When MgSn2Pb2Se5 [R3m] is calculated with r²SCAN, the volume is 26.9 Å³/atom.

We ran AM05 on VTi2Si3 [Amm2] ((010) in-plane biaxial strain of +1%) and found that its volume is 13.7 Å³/atom.

When In2Pd3 [P-3m1] is calculated with PBEsol, the volume is 18.5 Å³/atom.

When molybdenum(IV) bromide [C2/m] (+0.8% axial strain in the [001] direction) is calculated with r2SCAN+rVV10, the volume is 27.2 Å³/atom.

We ran PBEsol on Ni10Mn [C2/m] (+2.4% axial strain in the [010] direction) and found that its volume is 10.6 Å³/atom.

We ran r²SCAN on Ga6AsP5 [C222] (+0.8% uniaxial strain along [010]) and found that its volume is 20.7 Å³/atom.

When Zn2Cd2Se3Te [C2] is calculated with PET-OMAD-S (machine-learned potential), the volume is 26.5 Å³/atom.

When TiTaSi [P-62m] is calculated with PET-OMat-S (machine-learned potential), the volume is 15.8 Å³/atom.

We ran GFN1-xTB (tight binding) on WZ gallium monoarsenide ((11-20) in-plane biaxial strain of +1.5%) and found that its volume is 24.6 Å³/atom. In experiments on unstrained GaAs (F-43m), the volume is 22.59 Å³/atom (diffraction).

We ran r²SCAN on Cs2MgSnP2 [P-4m2] and found that its volume is 43.7 Å³/atom.

When W2TiS5Te [Cm] (-1% biaxial strain in the (001) plane) is calculated with GFN1-xTB (tight binding) (remark: doubtful: it relaxed to a cell whose proportions differ from the given one's by over 8%), the volume is 17.0 Å³/atom.

When L12 Pd3Fe (-1.6% axial strain in the [110] direction) is calculated with HSE06, the volume is 14.4 Å³/atom.

We ran r2SCAN+D3(BJ) on C12H4F4Cl2Se2 [P-1] and found that its volume is 13.3 Å³/atom.

When BaCoO2H [P4/mmm] is calculated with SCAN+rVV10, the volume is 11.7 Å³/atom.

When Fe2Co3Pt [P-3m1] (-2.4% uniaxial strain along [0001]) is calculated with PBEsol, the volume is 11.4 Å³/atom.

We ran rigid-ion Morse (force field) on zinc orthosilicate phase II (-1% axial strain in the [001] direction) and found that its volume is 11.3 Å³/atom. As measured, unstrained Zn2SiO4 (R-3) has a volume of 12.42 Å³/atom (diffraction).

When GaIn3Se3S [Cm] is calculated with r2SCAN+D3(BJ), the volume is 27.5 Å³/atom.

When AlGa4Ir [I4/mcm] ((001) in-plane biaxial strain of -3.6%) is calculated with PBEsol, the volume is 15.7 Å³/atom.

We ran r²SCAN on MgLa2CoC [P4/mmm] (at 2 GPa) and found that its volume is 21.4 Å³/atom.

When Pt6Ta7 [R-3m] is calculated with PBEsol, the volume is 16.5 Å³/atom.

We ran EAM (force field) on Fe2Pt5Ni3 [C2/m] (+1% uniaxial strain along [010]) and found that its volume is 12.7 Å³/atom.

When monoclinic tetrabromomethane [C2/c] is calculated with r2SCAN+rVV10, the volume is 29.2 Å³/atom. In experiments on CBr4 (C2/c), the volume is 31.88 Å³/atom (diffraction).

When Pb2TeS [P4/mmm] is calculated with r²SCAN, the volume is 31.1 Å³/atom.

When V2TaHfO6 [R3] is calculated with CHGNet 0.3.0 (machine-learned potential), the volume is 12.0 Å³/atom.